First-principles data

When monoclinic CaB₂O₄ [#14] is calculated with HSE, the calculated band gap is 8.49 eV.

When rhombohedral HfAl₄C₄ [#166] is calculated with HSE, the calculated band gap is 0.72 eV.

When trigonal PbGe₅O₁₂ [#162] is calculated with r²SCAN, the calculated band gap is 1.04 eV.

When monoclinic LaAcBe₂O₅ [#9] is calculated with HSE, the calculated band gap is 5.77 eV.

When chalcopyrite CuInTe₂ is calculated with DD-r2SCANH with spin-orbit coupling, the calculated band gap is 0.72 eV. As measured, it has a band gap of 1.06 eV.

We ran HSE on trigonal Bi₃PdGe₂Sb₃O₁₈ [#149] and found that its calculated band gap is 2.49 eV.

When TlNbI3Br3 [R3] is calculated with r2SCAN+rVV10, the calculated band gap is 1.04 eV.

We ran HSE on BeScAlTiO6 [P212121] and found that its calculated band gap is 5.15 eV.

We ran r²SCAN on trigonal KLuMg₆S₈ [#164] and found that its calculated band gap is 3.11 eV.

When ZnInPS [R3m] is calculated with HSE, the calculated band gap is 1.68 eV.

We ran HSE on orthorhombic Mg₃W₂Mo₃N₁₀ [#63] and found that its calculated band gap is 0.00 eV.

We ran HSE on Pb4Ti3GeO12 [I4mm] and found that its calculated band gap is 3.23 eV.

We ran DD-r2SCANH with spin-orbit coupling on tetragonal LiGeBS₄ [#82] and found that its calculated band gap is 4.20 eV.

When monoclinic ordered Hg₀.₂₅Cd₀.₇₅SbAs₀.₂₅P₀.₇₅ [#4] is calculated with HSE, the calculated band gap is 1.03 eV.

When orthorhombic LaTaON₂ [#33] is calculated with HSE, the calculated band gap is 2.07 eV. When LaTaON2 (C2/m) is measured, the band gap is 1.99 eV (powder, diffuse reflectance).

When AlSi3C3N [R3m] is calculated with an optimally tuned hybrid, the calculated band gap is 2.62 eV.